| Crystal | Space group | System | Theory | Remark | Result | measured |
|---|---|---|---|---|---|---|
| BiTeI | P63mc | sheet, 2 layers | PBE+D3(BJ) | doubtful | ionization energy 5.0 eV | - |
| Al | - | - | DFT-LDA | - | volume 16 Å³ per atom | volume = 16.41 Å³/atom (diffraction) |
| CNTi2(11-20) surface | R-3m | 7.6-Å-thick slab | vdW-DF | - | work function 3.4 eV | - |
| HfO8TiZr2 | I-42m | neutral Zr vacancy defect (VZr), 24-site supercell | DFT (PBE) | doubtful: it relaxed to a cell whose proportions differ from the given one's by over 8% | net spin moment of the cell 4 μB; largest spin moment on one atom 0.472 μB | - |
| CGeSeZn | R3m | Br substitutional on Se (BrSe), 1/7 substitution | PBE+D3 | doubtful | density of states within about 0.4 eV of the Fermi level 0.120 states/eV per atom | - |
| chalcopyrite CuGaS2 | I-42d | - | DFT-LDA | - | calculated widest gap near the Fermi level 1.033 eV; calculated gap between filled and empty levels 1.033 eV | band gap = 2.53 eV |
| ZrSiC2 | P63mc | (11-20) surface, 5.0 Å film | DFT (PBEsol) | - | surface energy 1.8 J/m² | - |
| S6SnTaZr | Cm | 2D form, number of layers: 2 | PBE+D3(BJ) | - | cleavage energy 0.4 J/m² | - |
| ordered Mg0.5Zn0.5O(1 0 0) surface | Pmn2_1 | 8.2-Å-thick slab | PET-MAD-S 1.6 (machine-learned potential) | - | surface energy 1.3 J/m² | - |
| BInP2 | R3m | - | PBE+D3(BJ) | - | density of states within about 0.2 eV of the Fermi level 0.078 states/eV per atom | - |
| O7Sc2SiTi | Cm | - | DFT (PBEsol) | - | lattice constant a 6.394 Å; lattice constant b 8.654 Å; lattice constant c 4.947 Å; density 3.444 g/cm³; mean distance to the nearest neighbour 1.775 Å; β of the conventional cell 101.8 ° | - |
| GeSiW | I4mm | - | DFT (PBE) | - | density of states within about 0.2 eV of the Fermi level 0.179 states/eV per atom; mean Fermi velocity 4.714 10⁵ m/s | - |